First-principles data

YbPO4 (Cmcm) / r2SCAN / formation energy per atom: -3.0 eV per atom; vs observed: YbPO4 (I41/amd): formation enthalpy -1937 kJ/mol (powder, 298 K, oxide-melt drop solution calorimetry)
LiTi₂IrSn₂ (I-42d) / r2SCAN / shear modulus: 45 GPa / Young's modulus E: 117 GPa